First-principles data

crystal, space group, case, theory, remark, result, expt.
Sn3Si5, Pm, -, DFT-PBE, -, volumetric mass density 4.032 g cm⁻³; average nearest-neighbor distance 2.488 angstrom; lattice constant a 7.298 angstrom; lattice constant b 4.084 angstrom; c 13.72 angstrom; conventional unit-cell parameter β 90.06 deg, -
CoNi2Si6, P-3m1, +4.5% shear strain between [1-100] and [0001], DFT-PBE, -, average nearest-neighbor distance 2.314 angstrom; d_min(Co–first shell) 2.299 angstrom; longest Co–neighbour distance in the first coordination sphere 2.341 angstrom, -
Ag3Au, Cmmm, +3% axial strain along [001] at fixed cross-section, PET-OMat-S (machine-learned potential), -, strain energy 5.737 meV atom⁻¹; uniaxial normal stress (compression negative) 3.259 GPa, -
CoLiAs, P4/nmm, -, LAK, -, density of states within about 0.2 eV of the Fermi energy 0.552 states/eV per atom, -
YSc3N, Pm-3m, -, PET-OMat-S (machine-learned potential), -, longitudinal sound speed in the polycrystalline material 5.090 km s⁻¹; transverse sound velocity v_t of the polycrystalline aggregate 2.447 km s⁻¹; Debye temperature derived from elastic moduli 301.1 K, -
4H-Ge, P63/mmc, initial structure: P63/mmc, Tersoff (force field), -, isotropic shear modulus μ (Hill approximation) 58.07 GPa; Young's modulus E in the Hill approximation 138.8 GPa; elastic stiffness constant C11 156.7 GPa; elastic stiffness constant C12 39.44 GPa; elastic stiffness constant C13 31.26 GPa; elastic stiffness constant C33 164.9 GPa, "Ge (Fd-3m): shear modulus 52 GPa (300 K, sqrt(C44(C11-C12)/2) from single-crystal constants), Young's modulus 131.6 GPa (isotropic aggregate from single-crystal elastic data)"
Al3Co, Pm-3m, uniaxially strained by -2.4% along [111], DFT-PBEsol, without LO-TO splitting, maximum zone-center phonon frequency (no LO-TO splitting) 428 cm^-1, -
SnSiO4, Imm2, -, MACE-MPA-0+D3(BJ) (machine-learned potential), -, V/N 20.5 Å3/atom, -
Li2CuSb, Fm-3m, -, SCAN, -, calculated energy band gap 0.00 eV, -
CdMg4Se5, I-4m2, -, DFT-PBEsol, -, formation energy per atom -1.08 eV atom⁻¹, -
ordered InTe0.5Se0.5, R3m, -, PBE+D3(BJ), -, K_0 25 GPa, -
ordered Mg0.5Zn0.5SnO2, Pmmm, -, MACE-MPA-0 (machine-learned potential), -, formation energy per atom -1.36 eV atom⁻¹, -
rock-salt InN, Fm-3m, (001) in-plane biaxial strain of -1.5%, DFT-PBEsol, without LO-TO splitting, maximum zone-center phonon frequency (no LO-TO splitting) 329 cm^-1, "InN (F-43m): highest zone-centre phonon 457 cm⁻¹ (film, Raman scattering)"
TaBaO3, Pm-3m, -, SCAN, -, density of states within about 0.2 eV of the Fermi energy 0.228 states/eV per atom, -
SiC3, Imm2, uniaxially strained by +3% along [100], Tersoff (force field), doubtful: it relaxed to a cell whose proportions differ from the given one's by over 8%, strain energy 72.60 meV atom⁻¹; uniaxial normal stress (compression negative) 58.27 GPa, -
α-Sn, Fd-3m, uniaxially strained by -1.6% along [001], GFN1-xTB (tight binding), without LO-TO splitting, maximum zone-center phonon frequency (no LO-TO splitting) 216 cm^-1, "Sn (alpha (diamond cubic), Fd-3m): highest zone-centre phonon 196.7 cm⁻¹ (film, 300 K, Raman mapping)"
ordered Ba0.5Sr0.5TiO3, Amm2, (001) in-plane biaxial strain of +2%, DFT-PBEsol, -, strain energy 10.19 meV atom⁻¹; average in-plane stress (tensile positive) 6.678 GPa, -
InSbSeTe2, -, "2D form, using the BiSbSeTe2 cell parameters", HSE03, doubtful, ionisation energy 5.36 eV, -
cubic TiBaO3, -, uniaxially strained by -2.4% along [110], DFT (r2SCAN), -, calculated minimum vertical band gap 2.135 eV, "unstrained TiBaO3 (Pm-3m): band gap 3.41 eV (thermal gap from high-temperature equilibrium conductivity (above 600 C), conductivity minimum vs PO2)"
InMn2NaTe4, I-42m, -, MACE-MPA-0 (machine-learned potential), without LO-TO splitting, maximum zone-center phonon frequency (no LO-TO splitting) 171 cm^-1, -
TaNbCSi, R3m, -, SevenNet-0 (machine-learned potential), -, V/N 14.2 Å3/atom, -
NiPtRu2, P3m1, -, PET-OMat-S (machine-learned potential), -, K_0 249 GPa, -
ordered Cd0.8Zn0.2Se0.2S0.8, Cm, uniaxially strained by -2.4% along [010], SevenNet-l3i5 (machine-learned potential), -, V/N 25.3 Å3/atom, -
InCuCo, P63/mmc, -, DFT-PBEsol, -, net spin moment 0.36 μ_B/atom, -